Computed values

| Crystal | Space group | System | Method | Average volume per atom [Å^3/atom] | observed |
|---|---|---|---|---|---|
| Ta2O5 | I4/mmm | at 2 GPa | GGA-PBEsol | 18.6 | Ta2O5 (Pmmm) at ambient pressure: volume = 12.73 Å³/atom (diffraction) |
| IrCo3GeSi3 | R3 | - | SevenNet-l3i5 (machine-learned potential) | 12.0 | - |
| ordered Cd₀.₅Zn₀.₅Ga₂O₄ | C2/m, No. 12 | (001)-plane biaxial strain: +1% | GGA-PBE | 11.5 | - |
| C₃HfNTi₃ | R3m, No. 160 | (0001)-plane biaxial strain: -1% | PET-OMat-S (machine-learned potential) | 10.5 | - |
| delta′-NTi₂ | I4₁/amd, No. 141 | (001)-plane biaxial strain: +1.5% | PET-OMAD-S (machine-learned potential) | 12.5 | unstrained NTi2 (I41/amd): volume = 12.58 Å³/atom (diffraction) |
| Al₃CoCu | P3m1, No. 156 | - | PET-OMat-S (machine-learned potential) | 14.2 | - |
| ordered Ga₀.₅Al₀.₅Sb | P3m1, No. 156 | - | PET-OMat-S (machine-learned potential) | 30.1 | - |
| Nb3Se4 | P63/m | - | vdW-DF | 23.3 | volume = 21.48 Å³/atom (diffraction) |
| C₂N₃Ti₅ | I4/mmm, No. 139 | (110)-plane biaxial strain: -1% | GGA-PBE | 9.6 | - |
| antifluorite Mg₂Sn | Fm-3m, No. 225 | at p = 1 GPa | GGA-PBEsol | 25.2 | Mg2Sn (Fm-3m) at ambient pressure: volume = 25.80 Å³/atom (diffraction) |
| F₂NNa₄P | P3m1, No. 156 | - | LDA | 14.9 | - |
| Cd₂GeO₄Zn | Amm2, No. 38 | at p = 6 GPa | LDA | 11.6 | - |
| M'-O₄TaY | - | (100)-plane biaxial strain: -1.5% | GGA-PBEsol | 11.9 | unstrained O4TaY (P2/c): volume = 12.22 Å³/atom (diffraction) |
| clausthalite (PbSe) | - | (110)-plane biaxial strain: +0.8% | GFN1-xTB (tight binding) | 26.2 | unstrained PbSe (Fm-3m): volume = 28.71 Å³/atom (diffraction) |
| Pb₃SeTe₂ | C2/c, No. 15 | - | GFN1-xTB (tight binding) | 28.6 | - |
| Ag₅Cl₂PS₄ | Amm2, No. 38 | (010)-plane biaxial strain: -0.8% | PET-OMat-S (machine-learned potential) | 22.0 | unstrained Ag5Cl2PS4 (Amm2): volume = 21.53 Å³/atom (diffraction) |
| cubic O₃SrTi | Pm-3m, No. 221 | (111)-plane biaxial strain: -1% | rigid-ion Morse (force field) | 11.9 | unstrained O3SrTi (Pm-3m): volume = 11.91 Å³/atom (diffraction) |
| HoNiPb | Pnma, No. 62 | - | GGA-PBE | 21.1 | - |
| thortveitite-type O₇Si₂Y₂ | - | +0.5% axial strain in the [010] direction | MACE-MPA-0 (machine-learned potential) | 13.5 | unstrained O7Si2Y2 (C2/m): volume = 12.91 Å³/atom (100 K, diffraction) |
| ordered AuGa₁.₇₅Al₀.₂₅ | Amm2, No. 38 | - | GGA-PBEsol | 18.8 | - |
| La2PbS4 | I-42d | +1.5% uniaxial strain along [110] | GGA-PBE | 24.5 | - |
| Si2GeO6 | C222 | - | r²SCAN | 14.5 | - |
| BaMo₆S₈ | R-3, No. 148 | (0001)-plane biaxial strain: -1% | r²SCAN | 19.7 | unstrained BaMo6S8 (R-3): volume = 19.54 Å³/atom (177 K, diffraction) |
| Al₂LaO₆Y | I-42m, No. 121 | (100)-plane biaxial strain: +2% | PET-OMAD-S (machine-learned potential) | 10.8 | - |